First-principles data

CuPt-ordered GaP₀.₅As₀.₅ was studied in r2SCAN, where its mean atomic volume equals 21.5 Å^3/atom.
Within vdW-DF-cx, intermetallic Ti₂Co₃Ag₂ in R3m (remark: doubtful: it includes the strain energy of another functional's geometry) is found to have an enthalpy of formation of 0.19 eV per atom.
Within MACE-MPA-0 (machine-learned potential), InCr₄NiSe₈ (indium chromium nickel selenide) in F-43m (+1.5% uniaxial strain along [001]) is found to have a strain energy E_s of 0.722 meV/atom and an axial stress under uniaxial loading (tensile positive) of 0.731 GPa.
V3Ta5 in P4/mmm (+2% biaxial strain in the (001) plane, other dimensions held) was studied in PET-OMat-S (machine-learned potential), where its strain energy E_s equals 14.77 meV/atom and its ⟨σ_∥⟩ (tension positive) equals 6.916 GPa.
vanadium disilicide in I4/mmm was studied in r2SCAN, where its density of states within about 0.2 eV of the Fermi energy equals 0.378 states/eV per atom, its mean Fermi velocity ⟨v_F⟩ equals 5.417 10⁵ m/s, its Hill shear modulus equals 138.5 GPa, its VRH Young's modulus equals 332.6 GPa, its relative energy E_rel (reference: P6422 structure) equals 74.18 meV/atom and its VRH Poisson's ratio equals 0.201. Experimentally, VSi2 (P6222) has a shear modulus of 147.9 GPa (single crystal, Hill average of measured single-crystal elastic constants), a Young's modulus of 331 GPa and a Poisson's ratio of 0.158 (single crystal, Hill average of measured single-crystal elastic constants).
Within PBEsol, RuIrNi3Al5 in P4mm (+2% biaxial strain in the (001) plane) is found to have a mean atomic volume of 12.6 Å^3/atom.
Within PBEsol, Sc₄In₃N₇ (scandium indium nitride) in I4/mmm is found to have a hole effective mass (harmonic mean over directions) of 0.485 m_0.
Within PBEsol, Pt₂HfGe₂ (platinum hafnium germanide) in I4/mmm is found to have an enthalpy of formation of -0.43 eV per atom.
Within PBEsol+DMFT, Al₃NiPdPtZr₃ in P-62c is found to have a maximum PM-phase persistent d-shell moment of 0.021 μ_B, a largest instantaneous d-shell magnetic moment of 0.983 μ_B and a quasiparticle mass enhancement of 1.026.
Within HSE06, VKSe₂O₈ in C2/m is found to have a calculated electronic band gap of 2.92 eV.
Within r2SCAN, LaGeO₂Br in I4mm is found to have an enthalpy of formation of -2.39 eV per atom.
Within OFR2, Hf₂Ir₃CuSi₄ (hafnium iridium copper silicide) in P-4m2 is found to have an enthalpy of formation of -0.72 eV per atom.
Sc₂Rb₂Sb₂S in I4/mmm was studied in WC, where its density of states within about 0.2 eV of the Fermi energy equals 0.273 states/eV per atom.
intermetallic AgIn₅ in I4/mcm was studied in PET-MAD-S 1.6 (machine-learned potential), where its enthalpy of formation equals -0.01 eV per atom.
MnRu₃Ge₄ (manganese ruthenium germanide) in R3 was studied in PBEsol, where its enthalpy of formation equals -0.27 eV per atom.
BeLi₂SiTe₄ in P1 (+4.5% biaxial strain in the (001) plane, other dimensions held) was studied in HSE06 (remark: doubtful), where its m_e* equals 0.50 m_0.
Within r2SCAN, V₃GaN (vanadium gallium nitride) in Cmcm is found to have an enthalpy of formation of -0.77 eV per atom.
Within PET-OMat-S (machine-learned potential), TiCuNS in R-3m (remark: without LO-TO splitting) is found to have a highest-frequency Γ mode without LO–TO splitting of 589 cm-1.
Within PBEsol, NaAlW2O8 in P-3m1 is found to have an index of refraction n for 193 nm light of 2.104, an optical extinction coefficient at a wavelength of 193 nm of 0.777, a n_avg (long-wavelength limit, mean over directions) of 1.778 and a n_e − n_o of -0.040. Measurements on NaAlW2O8 (orthorhombic) find a refractive index of 1.702 (at 589 nm, greatest principal value).
Within r2SCAN+D3(BJ), B-type scandium oxide in C2/m is found to have a mean atomic volume of 11.0 Å^3/atom. Experiment gives Sc2O3 (Ia-3) a volume of 11.96 Å³/atom (diffraction).
Within MACE-MPA-0 (machine-learned potential), Au2NiSn in P4/mmm is found to have a bulk modulus of 96 GPa.
Within HISS, Ni₈B₃C in P422 (+1.2% biaxial strain in the (110) plane) is found to have a mean atomic volume of 8.4 Å^3/atom.
Within PBEsol, K2N2F in C2/m is found to have a 589 nm reflectivity of 0.445 %, an index of refraction n for 589 nm light of 1.036, an optical extinction coefficient at a wavelength of 589 nm of 0.131, an index of refraction n for 193 nm light of 1.623 and an optical extinction coefficient at a wavelength of 193 nm of 0.119.
SnSi7 in R-3m was studied in r2SCAN, where its mean atomic volume equals 21.5 Å^3/atom.
Within PBEsol, ZnCd₃SeTe₃ in P3m1 is found to have an enthalpy of formation of -0.41 eV per atom.
Within PBEsol+DMFT, Co₂Y₂LaB₂O₃ in I4/mmm (+1% biaxial strain in the (001) plane) is found to have a calculated electronic band gap of 0.00 eV.
Within PBEsol, intermetallic Y₂IrCo in P4/mmm is found to have a mean atomic volume of 18.8 Å^3/atom.
Within r2SCAN, intermetallic FePd₄Ni₄ in C2/m (+2% biaxial strain in the (100) plane) is found to have a mean atomic volume of 13.1 Å^3/atom.
Nb₂TaVGe₂ (niobium tantalum vanadium germanide) in Immm was studied in HSE06, where its mean atomic volume equals 16.1 Å^3/atom.
Within HSE06, ScMnGe (scandium manganese germanide) in P-62m is found to have an enthalpy of formation of -0.66 eV per atom.
silver(II) fluoride in Cmce was studied in rVV10, where its Hill shear modulus equals 11.90 GPa, its VRH Young's modulus equals 33.18 GPa and its VRH Poisson's ratio equals 0.394.
h-BN in P63/mmc (-4.5% biaxial strain in the (0001) plane, other dimensions held) was studied in LDA, where its calculated lowest direct bandgap equals 3.771 eV. Measurements on BN (hexagonal (layered), P63/mmc) find a smallest direct gap of 6.42 eV (film, 300 K, photocurrent excitation spectroscopy).